DFT results

Calculations on Ni$_{2}$CuAl$_{3}$ (No. 156) with EAM (force field) (remark: doubtful: it relaxed to a cell whose proportions differ from the given one's by over 8%) yield a G$_{VRH}$ of 29.25 GPa, an E$_{VRH}$ of 77.75 GPa, a stiffness matrix element C11 of 116.5 GPa, a stiffness matrix element C12 of 53.23 GPa, a stiffness matrix element C13 of 50.35 GPa and a stiffness matrix element C33 of 142.8 GPa.

With MACE-MPA-0 (machine-learned potential), we obtain for CaMg$_{2}$NiSe$_{4}$ (No. 69) a G$_{VRH}$ of 34.55 GPa, an E$_{VRH}$ of 86.63 GPa, a max. Γ phonon freq. (computed cell) of 262.8 1/cm, a Poisson's ratio (Voigt–Reuss–Hill average) of 0.254, a longitudinal wave speed c$_{L}$ in a polycrystal of 4.788 km s⁻¹ and a transverse elastic wave velocity in the polycrystal of 2.751 km s⁻¹.

Calculations on NaScTe2 (R-3m) (on the lattice of NaLuTe2) with PBEsol yield a G$_{VRH}$ of 17.71 GPa, an E$_{VRH}$ of 43.56 GPa, a stiffness matrix element C11 of 59.24 GPa, a stiffness matrix element C12 of 13.87 GPa and a stiffness matrix element C13 of 14.51 GPa.

In the lab, Nb (Im-3m) shows a shear modulus of 37.27 GPa (bcc), a Young's modulus of 104 GPa (bcc, polycrystal, 298 K, commercial purity), a C11 of 246 GPa (cubic, single crystal, 298 K), a C12 of 135 GPa (bcc), a C44 of 28.7 GPa (single crystal, 300 K) and a Poisson's ratio of 0.38. With GFN1-xTB (tight binding), we obtain for Nb a G$_{VRH}$ of 35.92 GPa, an E$_{VRH}$ of 96.13 GPa, a stiffness matrix element C11 of 140.7 GPa, a stiffness matrix element C12 of 78.10 GPa, a stiffness matrix element C44 of 39.37 GPa and a Poisson's ratio (Voigt–Reuss–Hill average) of 0.338.

With MACE-MPA-0 (machine-learned potential), we obtain for Ga2AlB2As5 (Imm2) a G$_{VRH}$ of 35.86 GPa, an E$_{VRH}$ of 92.05 GPa, a Poisson's ratio (Voigt–Reuss–Hill average) of 0.283, a Vickers hardness (empirical model) of 5.415 GPa, a longitudinal wave speed c$_{L}$ in a polycrystal of 4.968 km s⁻¹ and a transverse elastic wave velocity in the polycrystal of 2.731 km s⁻¹.

With rVV10, we obtain for C6N4 (Pm-3m) a G$_{VRH}$ of 322.8 GPa, an E$_{VRH}$ of 747.5 GPa, a total energy with respect to the P21/c structure of -148.6 meV/atom, a Poisson's ratio (Voigt–Reuss–Hill average) of 0.158 and a longitudinal wave speed c$_{L}$ in a polycrystal of 15.77 km s⁻¹.

Calculations on V$_{2}$MnPd$_{9}$ (No. 123) with PET-OMat-S (machine-learned potential) yield a G$_{VRH}$ of 74.91 GPa, an E$_{VRH}$ of 194.5 GPa, a stiffness matrix element C11 of 229.0 GPa, a stiffness matrix element C12 of 128.8 GPa, a stiffness matrix element C13 of 127.9 GPa and a stiffness matrix element C33 of 218.8 GPa.

With PET-OMAD-S (machine-learned potential), we obtain for Ca3YTe4 (Cmmm) a G$_{VRH}$ of 26.80 GPa, an E$_{VRH}$ of 65.95 GPa, a Poisson's ratio (Voigt–Reuss–Hill average) of 0.231, a longitudinal wave speed c$_{L}$ in a polycrystal of 3.925 km s⁻¹, a transverse elastic wave velocity in the polycrystal of 2.322 km s⁻¹ and a Debye temperature from elastic wave velocities of 246.3 K.

With PBEsol, we obtain for SrLiSeF (P4/nmm) a G$_{VRH}$ of 31.22 GPa, an E$_{VRH}$ of 77.42 GPa, a stiffness matrix element C11 of 105.0 GPa, a stiffness matrix element C12 of 18.70 GPa and a stiffness matrix element C13 of 33.48 GPa.

With PBEsol, we obtain for K$_{2}$PdH$_{6}$ (No. 225) a G$_{VRH}$ of 9.13 GPa, an E$_{VRH}$ of 23.16 GPa, a stiffness matrix element C11 of 28.56 GPa, a stiffness matrix element C12 of 10.74 GPa and a stiffness matrix element C44 of 9.27 GPa.

With PBEsol, we obtain for Cd$_{4}$MgZnSe$_{4}$Te$_{2}$ (No. 25) (at 3 GPa) a G$_{VRH}$ of 14.01 GPa, an E$_{VRH}$ of 39.07 GPa, a Poisson's ratio (Voigt–Reuss–Hill average) of 0.395, a longitudinal wave speed c$_{L}$ in a polycrystal of 3.780 km s⁻¹ and a transverse elastic wave velocity in the polycrystal of 1.576 km s⁻¹.

Calculations on V$_{3}$W$_{2}$Al (No. 123) with PET-OMat-S (machine-learned potential) yield a G$_{VRH}$ of 75.82 GPa, an E$_{VRH}$ of 200.8 GPa, a stiffness matrix element C11 of 305.3 GPa, a stiffness matrix element C12 of 151.9 GPa, a stiffness matrix element C13 of 131.6 GPa and a stiffness matrix element C33 of 278.8 GPa.

With PBEsol, we obtain for CaPt$_{2}$AlSn (No. 129) (remark: doubtful) a G$_{VRH}$ of 22.77 GPa, an E$_{VRH}$ of 63.70 GPa, a Poisson's ratio (Voigt–Reuss–Hill average) of 0.399, a longitudinal wave speed c$_{L}$ in a polycrystal of 3.748 km s⁻¹, a transverse elastic wave velocity in the polycrystal of 1.540 km s⁻¹ and a Debye temperature from elastic wave velocities of 191.4 K.

Calculations on Nb$_{2}$CoZn (No. 123) with PET-OMat-S (machine-learned potential) yield a G$_{VRH}$ of 40.90 GPa, an E$_{VRH}$ of 112.0 GPa, a stiffness matrix element C11 of 209.0 GPa, a stiffness matrix element C12 of 98.43 GPa, a stiffness matrix element C13 of 124.8 GPa and a stiffness matrix element C33 of 173.9 GPa.

Calculations on Pd$_{7}$Li$_{3}$ (No. 12) with PET-OMat-S (machine-learned potential) yield a G$_{VRH}$ of 35.27 GPa, an E$_{VRH}$ of 95.50 GPa, a Poisson's ratio (Voigt–Reuss–Hill average) of 0.354, a longitudinal wave speed c$_{L}$ in a polycrystal of 4.227 km s⁻¹, a transverse elastic wave velocity in the polycrystal of 2.010 km s⁻¹ and a Debye temperature from elastic wave velocities of 275.6 K.

Calculations on B4P3Bi (Amm2) with GFN1-xTB (tight binding) yield a G$_{VRH}$ of 104.3 GPa, an E$_{VRH}$ of 250.3 GPa, a Poisson's ratio (Voigt–Reuss–Hill average) of 0.200, a longitudinal wave speed c$_{L}$ in a polycrystal of 7.322 km s⁻¹ and a transverse elastic wave velocity in the polycrystal of 4.483 km s⁻¹.